Simulation summary

hybrid DFT (HSE06) gives a (110) slab of Ru4IrNiAl4 (P4mm) (6.2 Å thick layer) a calculated band gap of 0.00 eV.
hybrid DFT (HSE06) gives a (100) slab of BaIrRhB2 (I-4m2) (7.8 Å thick layer) a calculated band gap of 0.00 eV.
hybrid DFT (HSE06) gives a (11-20) slab of RaRhF6 (R-3m) (3.8 Å thick layer) a calculated band gap of 2.48 eV.
HSEsol gives V2IrTe6 (C2/m) a calculated band gap of 0.00 eV.
hybrid DFT (HSE06) gives IrPt2B2 (C2/m) a calculated band gap of 0.00 eV.
HSE12s gives a (110) slab of HfSnS3Se (Imm2) (15.6 Å thick layer) a calculated band gap of 1.42 eV.
TM predicts that a sheet of alpha-ZrNCl (Pmmn) (3 layers) has a calculated band gap of 1.93 eV. Experiment gives bulk ZrNCl (R-3m) a band gap of 2.5 eV.
hybrid DFT (HSE06) gives InCu3Au4Sn4 (C2/m) a calculated band gap of 0.00 eV.
r2SCAN+D3(BJ) predicts that a (100) slab of SrRh2SiAs (I4mm) (6.2 Å thick layer) has a calculated band gap of 0.00 eV.
vdW-DF-cx gives MoIr2 (I41/amd) a calculated band gap of 0.00 eV.
DFT (r2SCAN) gives a (100) slab of MgGaNO (Pca21) (11.2 Å thick layer) a calculated band gap of 2.09 eV.
HISS predicts that Hf6Fe5Ni (Immm) has a calculated band gap of 0.00 eV.
PBEsol+DMFT gives a film with its surfaces parallel to the (11-20) planes of LiCrSe2 (film thickness ~7 Å, {110}-oriented with respect to the parent cubic axes, Cu in place of the outermost Li) a calculated band gap of 0.00 eV.
HSE06+D3 gives a freestanding sheet of TaS2H (R3m) (2 ML) a calculated band gap of 3.01 eV.
HSEsol predicts that the (10-10) surface of V4Cr2Mn3 (P-3m1) (13.9 Å film) has a calculated band gap of 0.00 eV.
hybrid DFT (HSE06) predicts that a film with its surfaces parallel to the (101) planes of Mg2PdSn2 (≈9-Å-thick layer with the outermost Mg substituted by Cd, indices in the ordered crystal's lattice basis) has a calculated band gap of 0.00 eV.